Computed values

When KTl₂I₃ in Immm, orthorhombic is calculated with r2SCAN+rVV10 shifted to the HSE06 gap, the n∞ is 2.16, the electronic dielectric constant is 4.65, the real part of the complex refractive index at 589 nm is 2.28, the zero-frequency electronic birefringence Δn(0) is 0.043, the birefringence value (Δn) at λ = 589 nm is 0.069 and the Abbe number is 12.

When C₁₄H₁₄B₂N₂NiO₈S₄ in P1̄, triclinic is calculated with r2SCAN+rVV10 shifted to the HSE06 gap, the n∞ is 1.96, the electronic dielectric constant is 3.84, the real part of the complex refractive index at 589 nm is 2.18, the zero-frequency electronic birefringence Δn(0) is 0.536, the birefringence value (Δn) at λ = 589 nm is 0.682 and the E_onset (direct absorption, α = 1/μm) is 2.32 eV.

When InGa₂AlSe₆ in C2/c, monoclinic is calculated with r2SCAN+rVV10 shifted to the HSE06 gap, the n∞ is 2.88, the electronic dielectric constant is 8.29, the real part of the complex refractive index at 589 nm is 3.25, the zero-frequency electronic birefringence Δn(0) is 0.173, the birefringence value (Δn) at λ = 589 nm is 0.275 and the E_onset (direct absorption, α = 1/μm) is 1.29 eV.

We ran r2SCAN shifted to the HSE06 gap on La₂AcO₄Br in P4/mmm, tetragonal and found that its n∞ is 1.99, its electronic dielectric constant is 3.94, its real part of the complex refractive index at 589 nm is 2.03, its zero-frequency electronic birefringence Δn(0) is 0.093, its birefringence value (Δn) at λ = 589 nm is 0.103 and its Abbe number is 31.

We ran r2SCAN+U shifted to the HSE06 gap on Fe3TiSb2(PO4)6 in P1 and found that its n∞ is 1.91, its electronic dielectric constant is 3.65, its real part of the complex refractive index at 589 nm is 1.92, its zero-frequency electronic birefringence Δn(0) is 0.138, its birefringence value (Δn) at λ = 589 nm is 0.028 and its E_onset (direct absorption, α = 1/μm) is 1.02 eV.

When MnFeV4O12 in C2 is calculated with r2SCAN+U shifted to the HSE06 gap, the n∞ is 2.23, the electronic dielectric constant is 4.96, the real part of the complex refractive index at 589 nm is 2.46, the zero-frequency electronic birefringence Δn(0) is 0.187, the birefringence value (Δn) at λ = 589 nm is 0.371 and the E_onset (direct absorption, α = 1/μm) is 1.96 eV.

In experiments on RbTiO(AsO4) (Pna21), the refractive index is 1.8456 (single crystal, at 587.56 nm, middle principal value, 293 K) and the size of the birefringence is 0.0782 (at 1064 nm). When RTA (rubidium titanyl arsenate) is calculated with r2SCAN shifted to the HSE06 gap, the n∞ is 1.84, the electronic dielectric constant is 3.40, the real part of the complex refractive index at 589 nm is 1.89, the zero-frequency electronic birefringence Δn(0) is 0.059, the birefringence value (Δn) at λ = 589 nm is 0.069 and the Abbe number is 28.

When C13H9BrN2O2 in P21 is calculated with r2SCAN+rVV10 shifted to the HSE06 gap, the n∞ is 2.03, the electronic dielectric constant is 4.12, the real part of the complex refractive index at 589 nm is 2.24, the zero-frequency electronic birefringence Δn(0) is 0.780, the birefringence value (Δn) at λ = 589 nm is 1.086 and the Abbe number is 4.5.